According to DFT-PBEsol, Ba₂Ag₃Se₂S₂ [No. 139] has a mean atomic volume of 24.1 Å^3/atom. According to HSE12, Fe6In2SnPb3 [Imm2] (remark: not the ground state) has a net spin moment of 1.41 μB/atom. According to DFT-r2SCAN, CrV₂WN₄ [No. 187] has a mean atomic volume of 8.9 Å^3/atom. At the DFT (LDA) level, ZnAl₂SnO₆ [No. 146] (R3 ordering, 77% unlike pairs) (remark: doubtful: it includes the strain energy of another functional's geometry) shows a relative energy vs. the R3 ordering with 100% heteroatomic pairs of 5.302 meV/atom. According to r²SCAN+D3(BJ), CB₄Cl₆O [No. 160] (under 1 GPa pressure) has a mean atomic volume of 19.7 Å^3/atom. Measurements on CB4Cl6O (R3m) at ambient pressure find a volume of 22.69 Å³/atom (292 K, diffraction). At the DFT-r2SCAN level, LuScNb2Si2 [Pmma] (remark: doubtful: the cells may differ in a second way, such as a distortion that only some of them made, so their differences needn't come from the stated change) shows an energy difference ΔE with respect to the P4mm ordered configuration of 1.197 meV/atom. According to PET-OMat-S (machine-learned potential), Sc2Hf2Pd9Pt3 [C2/m] has a formation energy from the elements of -0.95 eV atom⁻¹. At the rVV10 level, C20H10N4O2 [P-1] shows a formation energy from the elements of -0.12 eV atom⁻¹.